Calculated properties

r2SCAN predicts that Pt2Cu (space group Pnma) has a cell parameter a of 7.682 Å, a length of lattice vector b of 2.728 Å, a c of 8.137 Å, a density of 17.67 g/cm3, a ⟨dNN⟩ of 2.649 Å and a smallest interatomic separation of 2.631 Å.
r²SCAN+rVV10 predicts that a neutral nickel monovacancy (V(Ni)) in CoNiCu2 (space group P3m1, #156) (calculated in a cell of 36 atoms) has an electronic density of states near the Fermi level (within about 0.4 eV) of 0.685 states/eV per atom, a spin polarization P close to the Fermi level of -58.51 % and a maximum local spin moment of 2.013 μB.
LDA gives a (110)-oriented surface of LaYAgAl (space group F-43m, #216) (10.4 Å thick layer) (remark: doubtful: it includes the strain energy of another functional's geometry) a γ_surf of 1.03 J/m².
r2SCAN predicts that Pb4Cd2Sn2AsTe7 (space group Cm, #8) (dopants on mutually distant sites) has a computed E_LUMO − E_HOMO of 0.000 eV.
r2SCAN gives selenium incorporated on the oxygen sublattice (Se(O)) (next to 1 Sn) in Sr4MnSnO8 (space group P4/mmm, #123) (1 out of 16) (remark: not the ground state) an electronic density of states near the Fermi level (within about 0.4 eV) of 0.243 states/eV per atom, a spin polarization P close to the Fermi level of 25.25 %, a total spin moment ms of the cell of 6.012 μB and a maximum local spin moment of 2.617 μB.
PBEsol gives a neutral yttrium monovacancy (V(Y)) in Y4Bi3 (space group I-43d, #220) (calculated in a cell of 28 atoms) an electronic density of states near the Fermi level (within about 0.4 eV) of 0.847 states/eV per atom.
SevenNet-l3i5+D3(BJ) (machine-learned potential) predicts that AlMg2SbO6 (space group R3) has a mean atomic volume of 10.1 Å^3/atom.
r²SCAN+rVV10 gives columbite titanium dioxide a computed energy band gap of 3.06 eV. Experimentally, TiO2 (Pbcn) has a band gap of 3.18 eV (powder, nanostructure, valence-loss EELS and UV-VIS diffuse reflectance).